Formula	Space group	Case	Theory	Remark	Result	experimental value
Sc<sub>2</sub>AlN<sub>3</sub>	Immm, no. 71	-0.5% (001) biaxial strain	optB88-vdW	-	average electron effective mass 0.33 m_e	-
CdMnPI	Cm	-	PBEsol	-	shortest bond length from P to its first coordination sphere 2.330 Å; d<sub>max</sub> from P to its first coordination shell 2.627 Å	-
ZnIn<sub>2</sub>HfO<sub>6</sub>	R-3, no. 148	-	SevenNet-l3i5 (machine-learned potential)	-	lowest zone-center optical phonon frequency (negative if imaginary) 94.22 cm⁻¹	-
CaF2-type cobalt disilicide	-	-	SCAN	-	incompressibility 196 GPa	CoSi2 (Fm-3m): bulk modulus 158 GPa (298 K, 660 A film on Si(100), from fitted C11 and C12, Brillouin scattering)
PtSSe	-	two-dimensional (2D) nanosheet, isotropic in-plane strain of +1.5%	PBEsol	-	energy relative to the unstrained structure 5.250 meV atom⁻¹; avg. in-plane σ<sub>2D</sub> (tension > 0) 1.498 N/m	-
cubic strontium titanate	-	under biaxial strain of +2% in the (111) plane, other dimensions fixed	rigid-ion Morse (force field)	-	energy relative to the unstrained structure 12.01 meV atom⁻¹; average in-plane stress (tensile positive) 7.596 GPa	-
YZrFe<sub>4</sub>	F-43m, no. 216	-	LDA	-	magnetization M 0.93 Bohr magnetons per atom	-
cryolite-type sodium hexafluoroyttrate	-	-	PBE	-	volume per atom 15.0 Å³ per atom	-
Bi	I41/amd	-	PBEsol	-	calculated VBM–CBM gap 0.00 eV	Bi (phase not stated): band gap 0.8 eV (monolayer, planar honeycomb bonded to SiC(0001), topologically nontrivial gap)
PbSnSTe	C2/m, no. 12	+1% strain applied along the [010] axis	PBE	-	lattice constant a 14.46 Å; lattice parameter b 4.435 Å; unit cell dimension c 7.592 Å; calculated density 6.724 g/cm3; mean distance to the closest neighbouring atom 3.014 Å; shortest bond length from Sn to its first coordination sphere 2.897 Å	-
ordered InSe<sub>0.75</sub>S<sub>0.25</sub>	P3m1, no. 156	under +2.25% shear between [11-20] and [0001]	PBE0@PBE	-	calculated VBM–CBM gap 1.84 eV	-
MnB<sub>2</sub> (manganese diboride)	P6/mmm, no. 191	+1.5% (0001) biaxial strain	PET-OMat-S (machine-learned potential)	-	volume per atom 7.7 Å³ per atom	unstrained MnB2 (P6/mmm): volume 7.92 Å³/atom (diffraction)
SrPbGe<sub>2</sub>O<sub>6</sub>	P4/mmm, no. 123	-	PBE	doubtful: it includes the strain energy of another functional's geometry	formation energy from the elements -1.71 eV per atom	-
Y2ScGaN4	R-3m	-	MACE-MPA-0 (machine-learned potential)	-	volume per atom 12.6 Å³ per atom	-
CeO<sub>2</sub> (ceria)	I4<sub>1</sub>/amd, no. 141	-	B3LYP+D3(BJ)-ATM	-	calculated smallest valence-to-conduction band gap at the same k-point 3.802 eV	CeO2 (fluorite, Fm-3m): smallest direct gap 3.37 eV (powder, diffuse reflectance)
Hf3W2N5	R-3m	-	WC	-	density of states within about 0.2 eV of the Fermi energy 0.406 states/eV per atom	-
ScB<sub>2</sub>N<sub>3</sub>	Fmm2, no. 42	-	rev-vdW-DF2	-	calculated smallest valence-to-conduction band gap at the same k-point 2.055 eV	-
MgZn<sub>4</sub>SeTe<sub>4</sub>	Imm2, no. 44	+2.4% strain applied along the [001] axis	PBE	-	average electron effective mass 0.10 m_e	-
PbGe<sub>2</sub>SiO<sub>8</sub>	C2, no. 5	+1% strain applied along the [100] axis	SevenNet-l3i5 (machine-learned potential)	-	energy relative to the unstrained structure 0.096 meV atom⁻¹; uniaxial stress σ (positive in tension) 0.183 GPa	-
hexagonal Co2Ge	P63/mmc	at 4 GPa	PBEsol	-	density of states within about 0.2 eV of the Fermi energy 1.083 states/eV per atom	-
TaNb<sub>4</sub>VN<sub>6</sub>	P4/mmm, no. 123	at 10 GPa	TPSS	-	magnetization M 0.08 Bohr magnetons per atom	-
perovskite KCoF3	Pm-3m	-	PBEsol	doubtful	density of states within about 0.4 eV of the Fermi energy 0.770 states/eV per atom	-
B2 W<sub>0.5</sub>Mo<sub>0.5</sub>	-	under biaxial strain of +1.5% in the (001) plane, other dimensions fixed	PBE+rVV10L	-	density of states within about 0.2 eV of the Fermi energy 0.533 states/eV per atom; energy relative to the unstrained structure 14.35 meV atom⁻¹; average in-plane stress (tensile positive) 9.506 GPa	-
LiF (lithium fluoride)	-	-	PBE	-	volume per atom 8.4 Å³ per atom	volume 8.17 Å³/atom (diffraction)
Ta (tantalum)	Im-3m, no. 229	under biaxial strain of +1.5% in the (001) plane, other dimensions fixed	SCAN	-	density of states within about 0.2 eV of the Fermi energy 1.340 states/eV per atom; mean Fermi speed 6.045 10⁵ m/s	-
MgZnNI	R3m, no. 160	-	PBE	-	lattice constant a 3.520 Å; unit cell dimension c 19.67 Å; calculated density 5.445 g/cm3; mean distance to the closest neighbouring atom 2.409 Å	-
Lu4Ti3O12	R-3	at 16 GPa	r2SCAN	-	hole effective mass (harmonic mean over directions) 0.934 m_e	-
CdZn3	Pmm2	-0.8% uniaxial strain along [010]	PBE	-	lattice constant a 2.987 Å; lattice parameter b 4.307 Å; unit cell dimension c 5.361 Å; calculated density 7.429 g/cm3; mean distance to the closest neighbouring atom 2.743 Å; shortest bond length from Zn to its first coordination sphere 2.703 Å	-
Sn<sub>2</sub>BiNbO<sub>6</sub>	Pmm2, no. 25	-	optB86b-vdW	-	calculated VBM–CBM gap 1.62 eV	-
spinel cadmium chromium sulfide	-	NSP calculation	LDA	-	calculated VBM–CBM gap 0.00 eV	CdCr2S4 (spinel, Fd-3m): optical gap 1.6 eV (298 K)
SrV2Hg2	C2/m	-	PBE	-	formation energy from the elements 0.27 eV per atom	-
monoclinic potassium hexabromostannate	-	-	PBEsol+D3(BJ)	-	calculated smallest valence-to-conduction band gap at the same k-point 1.765 eV	-